HSE06@PBE gives CsCl-type cesium bromide (space group Pm3̄m) a computed smallest direct gap of 5.741 eV. In experiments on it, the band gap is 7.3 eV (CsCl type, mostly low-temperature values).
PBE+D3(BJ) gives InS (indium monosulfide) (space group R3m) a computed smallest direct gap of 0.719 eV. In experiments on InS (orthorhombic, Pnnm), the smallest direct gap is 2.58 eV (single crystal, 10 K, optical absorption).